## CuRu$_{6}$Ta$_{5}$ (space group No. 71)
PET-OMat-S (machine-learned potential) results
atomic volume: 15.5 Å^3/atom

## CuAl2-type AgIn$_{2}$
DFT-r2SCAN results
atomic volume: 22.4 Å^3/atom
experimental value: volume = 22.17 Å³/atom (diffraction)

## NbO$_{4}$V (space group No. 113)
DFT-r2SCAN results
atomic volume: 11.0 Å^3/atom

## CuPt$_{5}$ (space group No. 65)
DFT-r2SCAN results
atomic volume: 14.8 Å^3/atom

## AuF2 (space group Cmce)
r2SCAN+D4 results
atomic volume: 15.2 Å^3/atom

## Bi2Te2O (space group C2/m)
HSE06+D3(BJ) results
atomic volume: 25.6 Å^3/atom

## Cs2MoOF5 (space group I4mm)
DFT-HSE06 results
atomic volume: 22.3 Å^3/atom

## Au$_{4}$Zn (space group No. 166)
r2SCAN+D4 results
atomic volume: 16.7 Å^3/atom

## AlNb$_{2}$W$_{5}$ (space group No. 6)
MACE-MPA-0 (machine-learned potential) results
atomic volume: 16.3 Å^3/atom

## O$_{2}$S$_{3}$Sb$_{2}$Sr$_{2}$ (space group No. 12)
MACE-MPA-0 (machine-learned potential) results
atomic volume: 22.6 Å^3/atom

## BaC$_{2}$ (space group No. 15)
DFT-HSE06 results
atomic volume: 23.3 Å^3/atom

## K2CdGeS4 (space group I-42m)
DFT-HSE06 results
atomic volume: 25.2 Å^3/atom

## PtNi5Al6 (space group Cmmm)
r2SCAN+rVV10 results
atomic volume: 12.1 Å^3/atom

## CaO$_{4}$Sb (space group No. 2)
DFT-PBEsol results
atomic volume: 14.2 Å^3/atom

## Ag$_{2}$BeGeTe$_{4}$ (space group No. 42)
DFT-PBEsol results
atomic volume: 28.0 Å^3/atom

## BaH$_{2}$Sb$_{2}$Sr (space group No. 1)
PET-OMat-S (machine-learned potential) results
atomic volume: 27.9 Å^3/atom